Task: estimate the r2SCAN meta-GGA result for Zr₂ON₂ in #164.
Answer: mean atomic volume 12.1 Å³/atom

Task: estimate the r2SCAN meta-GGA result for Au₅Ta₆C₄ in #166.
Answer: mean atomic volume 14.4 Å³/atom

Task: estimate the r2SCAN meta-GGA result for Ca3SbN in P63/mmc.
Answer: mean atomic volume 23.1 Å³/atom
Experiment gives Ca3SbN (Pm-3m) a volume of 22.87 Å³/atom (diffraction).

Q: What does r²SCAN+rVV10 give for Rb2Mo3Tc3Sb3Se3 in Pm (no spin)?
A: The mean atomic volume is 25.4 Å³/atom.

Q: What does r2SCAN meta-GGA give for HfN in #194 (non-spin-polarized)?
A: The mean atomic volume is 11.7 Å³/atom.
In experiments on HfN (Fm-3m), the volume is 11.53 Å³/atom (diffraction).

Task: estimate the r²SCAN+rVV10 result for Ag₄F₃ in #164.
Answer: mean atomic volume 14.0 Å³/atom

Task: estimate the r2SCAN meta-GGA result for Mn3As in Cmcm.
Answer: mean atomic volume 15.3 Å³/atom

Task: estimate the r²SCAN+rVV10 result for MnSrGe in #129.
Answer: mean atomic volume 26.8 Å³/atom
As measured, it has a volume of 24.26 Å³/atom (diffraction).